Simulation summary

Task: estimate the BEEF-vdW result for triclinic C₆H₁₄AgN₄O₁₂ [P-1] (remark: doubtful: it includes the strain energy of another functional's geometry).
Answer: enthalpy of formation -0.74 eV per atom

Task: estimate the HSE result for Cu2MnGeSe4 [Pmn21].
Answer: largest single-site spin moment (m_max) 4.468 μB

Task: estimate the GGA-PBEsol result for monoclinic CoNi₄Pd [C2/m] (+1.5% uniaxial strain along [100]).
Answer: magnetization M 0.77 μB/atom

Task: estimate the GGA-PBEsol result for EuCu [P63/mmc].
Answer: bulk modulus B 28 GPa

Task: estimate the HSEsol result for orthorhombic CoCuNiW [Pmmm].
Answer: density of states within about 0.2 eV of the Fermi energy 0.859 states/eV per atom and average v_F 3.462 10⁵ m/s

Task: estimate the r2SCAN+D3(BJ) result for monoclinic AgCNO [P2₁/m] (at 1.5 GPa).
Answer: V/N 13.4 Å³/atom
When AgCNO (P21/m) at ambient pressure is measured, the volume is 14.89 Å³/atom (diffraction).

Task: estimate the HSE result for tetragonal Al₂B₂Ni [P4/mbm].
Answer: V/N 9.6 Å³/atom

Task: estimate the PET-OMAD-S (machine-learned potential) result for monoclinic CaIn₂O₆Si [Cc] (-1.2% biaxial strain in the (001) plane).
Answer: V/N 12.8 Å³/atom

Task: estimate the DFT-LDA result for hexagonal Ge₃Y₅ [P6₃/mcm] (at 3 GPa).
Answer: V/N 22.8 Å³/atom

Task: estimate the PET-OMat-S (machine-learned potential) result for Ir2PdSi2 [P4/mbm].
Answer: C44 49.82 GPa, ν_H 0.358, v_L (polycrystal) 5.094 km s⁻¹, S-wave velocity of the polycrystalline material 2.393 km s⁻¹ and Θ_D (elastic) 333.0 K

Q: What does DFT-LDA give for rhombohedral RbS₂Y [R-3m]?
A: The V/N is 25.4 Å³/atom.
In experiments on RbS2Y (R-3m), the volume is 26.95 Å³/atom (302 K, diffraction).

Q: What does SevenNet-0 (machine-learned potential) give for tetragonal CeGa₃Ir [I4mm] (remark: doubtful: it relaxed to a cell whose proportions differ from the given one's by over 8%; without LO-TO splitting)?
A: The highest-frequency Γ mode without LO–TO splitting is 220 cm⁻¹.

Task: estimate the GGA-PBEsol result for tetragonal AuInPd [I4mm] (-2.25% uniaxial strain along [001]).
Answer: density of states within about 0.2 eV of the Fermi energy 0.357 states/eV per atom, average v_F 10.38 10⁵ m/s, E_strained − E_unstrained 0.959 meV/atom and longitudinal stress in uniaxial tension (+) or compression (−) -1.191 GPa

Q: What does PET-OMAD-S (machine-learned potential) give for orthorhombic LaPdSiZn₂ [Imm2] (remark: doubtful: it relaxed to a cell whose proportions differ from the given one's by over 8%)?
A: The bulk modulus B is 94 GPa.

Task: estimate the SCAN0 result for orthorhombic AlGa₂In₂Sb₅ [C222₁] (-0.5% biaxial strain in the (001) plane).
Answer: computed minimum vertical band gap 1.196 eV

Task: estimate the r²SCAN result for monoclinic AuBr₂ClCs₂Rb₂ [P2/m].
Answer: enthalpy of formation -1.66 eV per atom